Pb4CdSnTe6 (#164), Ag(Pb) (site 2 of 2), 1/12 substitution | LDA (remark: doubtful: it includes the strain energy of another functional's geometry) | substitution energy E_sub 1.17 eV
(110)-oriented rock-salt sodium bromide surface (#225), t_film = 6.4 Å | HSE06 | conduction band minimum below the vacuum level 2.13 eV; vs experimental value: NaBr (Fm-3m): electron affinity 0.4 eV (experimental parameter quoted from the review by Poole et al.)
(010)-oriented Pb2SnSe2Te surface (#44), t_film = 12.4 Å | PBE (remark: doubtful: it includes the strain energy of another functional's geometry) | surface energy per unit area 0.09 J/m^2
PbSO3 (P21/m), (010) surface, 10.6 Å film | r2SCAN+rVV10 | conduction band minimum below the vacuum level 2.88 eV